Computed values

* Al6 As5 Ga1 Sb2 (No. 160): PBEsol average volume per atom 25 A^3/atom
* Cu, +2% uniaxial strain along [111]: PBEsol average volume per atom 11 A^3/atom [measured: unstrained Cu (Fm-3m): volume = 11.58 Å³/atom (diffraction)]
* Ag5CuBi2 (Pmm2): LDA average volume per atom 19 A^3/atom
* SnSi2C3 (Imm2): rev-vdW-DF2 average volume per atom 14 A^3/atom
* C2 Se2 Zn1 (No. 7): PET-MAD-S 1.6 (machine-learned potential) average volume per atom 16 A^3/atom
* H4 Mg3 O5 (No. 164), +2% uniaxial strain along [1-100]: rev-vdW-DF2 average volume per atom 8 A^3/atom
* silver tin lead iodide Ag2SnPbI6 (No. 83): PET-OMAD-S (machine-learned potential) average volume per atom 40 A^3/atom
* C6 Si5 Sn1 (No. 156), at 4.5 GPa: GFN1-xTB (tight binding) average volume per atom 11 A^3/atom
* scandium gallium aluminum nitride ScGa2Al3N6 (No. 8): PBE average volume per atom 12 A^3/atom
* Al6 As3 P1 Sb2 (No. 8), at 4 GPa: PBE average volume per atom 24 A^3/atom
* LaYAl2O6 (I-42m), at 8 GPa: PBEsol average volume per atom 10 A^3/atom
* Mo1 Se1 Te1 (No. 160): LDA average volume per atom 21 A^3/atom
* niobium molybdenum nitride NbMoN2 (No. 164), at 15 GPa: r2SCAN average volume per atom 10 A^3/atom
* Ba1 O6 Pb1 S1 (No. 216): PBEsol average volume per atom 15 A^3/atom
* monoclinic K2SnCl6: PET-OMat-S (machine-learned potential) average volume per atom 31 A^3/atom [measured: K2SnCl6 (P4/mnc): volume = 27.61 Å³/atom (diffraction)]
* rutile TiO2 (P42/mnm), -0.75% uniaxial strain along [001]: PBEsol average volume per atom 10 A^3/atom [measured: unstrained TiO2 (P42/mnm): volume = 10.39 Å³/atom (300 K, diffraction)]
* magnesium cadmium zinc oxide MgCdZn2O4 (No. 160), +0.75% biaxial strain in the (11-20) plane: MACE-MPA-0+D3(BJ) (machine-learned potential) average volume per atom 13 A^3/atom
* potassium cadmium phosphide K4CdP2 (No. 166), +1.6% uniaxial strain along [11-20]: SevenNet-l3i5 (machine-learned potential) average volume per atom 37 A^3/atom
* Pt (Fm-3m), +1.2% biaxial strain in the (111) plane: GFN1-xTB (tight binding) average volume per atom 17 A^3/atom [measured: unstrained Pt (Fm-3m): volume = 15.08 Å³/atom (diffraction)]
* As1 Cd2 H1 (No. 160), at 2 GPa: LDA average volume per atom 19 A^3/atom
* rhenium molybdenum oxide ReMoO6 (No. 10): r2SCAN average volume per atom 15 A^3/atom
* lead zinc telluride PbZnTe2 (No. 166): PET-OMAD-S (machine-learned potential) average volume per atom 28 A^3/atom
* SiSe2 (P42/mnm): r2SCAN average volume per atom 22 A^3/atom [measured: SiSe2 (Ibam): volume = 28.25 Å³/atom (diffraction)]
* ScGaN2 (R-3m): revPBE average volume per atom 11 A^3/atom